We ran optB88-vdW on orthorhombic CoFeNiPt [Pmmm] (remark: doubtful) and found that its mean Fermi speed is 3.491 10⁵ m/s.
When RhCu [P63/mmc] (on the lattice of CoCu) is calculated with DFT-PBEsol, the mean Fermi speed is 3.207 10⁵ m/s and the maximum local spin moment is 0.000 μ_B.
We ran vdW-DF2 on tetragonal AlAuO$_2$ [P4/mmm] and found that its mean Fermi speed is 1.850 10⁵ m/s.
When trigonal LaY [P3m1] (strained +2.25% in shear between [1-100] and [11-20]) is calculated with DFT-PBE (remark: doubtful), the mean Fermi speed is 2.234 10⁵ m/s.
We ran PBEsol+SOC on orthorhombic AgNb [Cmmm] (in the unit cell of MoAg) (remark: doubtful) and found that its mean Fermi speed is 5.852 10⁵ m/s.
When hexagonal InSe [P6$_3$/mmc] is calculated with DFT-PBEsol (remark: doubtful), the mean Fermi speed is 6.473 10⁵ m/s.
We ran DFT (LDA) on orthorhombic Si$_2$TiV [Cmmm] (remark: doubtful) and found that its mean Fermi speed is 3.206 10⁵ m/s.
When MgGePBi [R3m] is calculated with PBE+D3(BJ), the mean Fermi speed is 7.603 10⁵ m/s.
We ran optB88-vdW on L12 CrPt3 [Pm-3m] (remark: doubtful) and found that its mean Fermi speed is 2.841 10⁵ m/s.
We ran DFT (r2SCAN) on orthorhombic TiV [Pmmn] (remark: doubtful) and found that its mean Fermi speed is 2.651 10⁵ m/s.
We ran DFT (r2SCAN) on trigonal GaInNSb [P3m1] (remark: doubtful) and found that its mean Fermi speed is 4.349 10⁵ m/s.
We ran RPBE on rhombohedral BiCd$_2$Cl [R3m] (remark: doubtful) and found that its mean Fermi speed is 3.322 10⁵ m/s.
When Ag is calculated with MS2, the mean Fermi speed is 14.24 10⁵ m/s.
When HfTiN2 [P-6m2] is calculated with DFT-PBE (remark: doubtful), the mean Fermi speed is 4.011 10⁵ m/s.
We ran DFT-PBEsol on cubic GaLi$_3$ [Fm-3m] (remark: doubtful) and found that its mean Fermi speed is 8.179 10⁵ m/s.
We ran DFT (r2SCAN) on trigonal Ge$_2$PbSi [P3m1] (-0.75% (0001) biaxial strain) (remark: doubtful) and found that its mean Fermi speed is 4.454 10⁵ m/s.
When L12 Pt$_3$Ti [Pm-3m] is calculated with DFT-PBE, the mean Fermi speed is 2.801 10⁵ m/s.
When PtZn [P63/mmc] (on the lattice of PtSn) is calculated with revTPSS, the mean Fermi speed is 4.944 10⁵ m/s.
We ran DFT-PBEsol on L11 CuNi and found that its mean Fermi speed is 3.476 10⁵ m/s.
We ran r²SCAN+rVV10 on D022 Al$_3$V and found that its mean Fermi speed is 2.234 10⁵ m/s.
When InSb [Pmmn] (-3% uniaxial strain along [010]) is calculated with WC (remark: doubtful), the mean Fermi speed is 10.72 10⁵ m/s.
We ran DFT (r2SCAN) on dyscrasite (Ag$_3$Sb) [Pmm2] (+2% (100) biaxial strain) (remark: doubtful) and found that its mean Fermi speed is 8.204 10⁵ m/s and its strain energy per atom is 4.791 meV/atom.
When TlInNP [R3m] is calculated with PBE+D3(BJ) (remark: doubtful), the mean Fermi speed is 3.892 10⁵ m/s.
When rock salt CoO [Fm-3m] is calculated with DFT-PBE (remark: not the ground state), the mean Fermi speed is 1.055 10⁵ m/s, the elastic modulus C$_{12}$ is 159.2 GPa, the elastic modulus C$_{44}$ is -29.02 GPa and the maximum local spin moment is 2.543 μ_B. Experimentally, CoO (Fm-3m) has a C12 of 144 GPa, a C44 of 82.4 GPa (298 K) and an ordered moment of 3.864 μB (for Co, 100 K, neutron powder diffraction).